Formula & Space group & Method & Poisson's ratio (Hill) & Longitudinal sound velocity v$_{l}$ (polycrystalline) [km/s] & Transverse acoustic velocity v$_{T}$ in polycrystalline form [km/s] & Debye temperature (elastic) [K] & measured \\
\hline
ZnTe & F-43m & LDA & 0.302 & 3.934 & 2.095 & 232.4 & Poisson's ratio 0.31, longitudinal speed of sound 3.8 km/s (298 K), Debye temperature 225.3 K (from elastic constants, ultrasonic elastic constants at low temperature) \\
B2 IrAl & - & PBEsol & 0.322 & 5.306 & 2.717 & 381.7 & - \\